Simulation summary

| crystal | space group | case | theory | remark | cell volume per atom [A^3/atom] | measured |
|---|---|---|---|---|---|---|
| VMoC | P3m1 | +0.5% biaxial strain in the (11-20) plane | SevenNet-l3i5 (machine-learned potential) | - | 12.0 | - |
| Heusler FeCo2In | - | 3 GPa | PET-OMat-S (machine-learned potential) | - | 13.1 | FeCo2In (Fm-3m) at ambient pressure: volume 11.67 Å³/atom (diffraction) |
| ordered Cd0.5Zn0.5Te | P-4m2, tetragonal | uniaxial strain ε = +1.6% along [001] | PET-MAD-S 1.6 (machine-learned potential) | - | 31.8 | - |
| Ca2NI | R-3m, rhombohedral | - | PBEsol | - | 22.1 | - |
| YGe2SbTe5 | P3m1 | P3m1 order with 30% unlike pairs | rVV10 | - | 32.2 | - |
| Sc4IrCuZn2 | R-3m, rhombohedral | - | r²SCAN | - | 17.5 | - |
| ZrSn3Se8 | P-3m1, trigonal | (0001) in-plane biaxial strain of -1.5% | LDA | - | 24.1 | - |
| BaNd2MnS5 | I4/mcm | - | PBE | - | 23.8 | volume 23.64 Å³/atom (diffraction) |
| Si2N2O (disilicon dinitride oxide) | Cmc21, orthorhombic | - | r²SCAN | - | 11.9 | volume 11.70 Å³/atom (diffraction) |
| Ca3Ga8 | Immm, orthorhombic | - | PBEsol | - | 20.8 | - |
| Ge2BiSbTe5 | P1, triclinic | P1 chemical order, 44% hetero-pairs | PBEsol | - | 30.8 | - |
| MgCdZn4S6 | R3m, rhombohedral | (11-20) in-plane biaxial strain of -1% | MACE-MPA-0 (machine-learned potential) | - | 21.4 | - |
| Ga3Al3P4As2 | Pmm2, orthorhombic | uniaxial strain ε = +2% along [010] | GFN1-xTB (tight binding) | - | 22.3 | - |
| Sc3InAl2N6 | Amm2, orthorhombic | - | r²SCAN | - | 12.5 | - |
| CdHg5Te6 | P31m | - | MACE-MPA-0 (machine-learned potential) | - | 37.0 | - |
| Ta5Al2C3 | R-3m, rhombohedral | (0001) in-plane biaxial strain of -1% | PBE | - | 13.6 | - |
| GeSi2O6 | C222 | - | PET-OMat-S (machine-learned potential) | - | 14.9 | - |
| HfMoO5 | Pm, monoclinic | - | PBEsol | - | 13.5 | - |
| 2H-Si0.5Ge0.5 | - | - | PET-OMat-S (machine-learned potential) | - | 22.0 | - |
| V3AgZn8 | P4/mmm, tetragonal | - | PBE | doubtful | 14.5 | - |
| GaAl2P2As | Cm, monoclinic | (001) in-plane biaxial strain of +1% | PBE | - | 22.1 | - |
| 3C-SiC | F-43m | -1.5% uniaxial strain along [001] | PBE+D3(BJ) | - | 10.3 | unstrained SiC (F-43m): volume 10.35 Å³/atom (diffraction) |
| wurtzite GaAs | P63mc | -2% biaxial strain in the (10-10) plane | GFN1-xTB (tight binding) | - | 23.4 | unstrained GaAs (F-43m): volume 22.59 Å³/atom (diffraction) |
| TaN (tantalum mononitride) | P63/mmc, hexagonal | (11-20) in-plane biaxial strain of -1% | PBE | - | 10.6 | unstrained TaN (P63/mmc): volume 9.89 Å³/atom (diffraction) |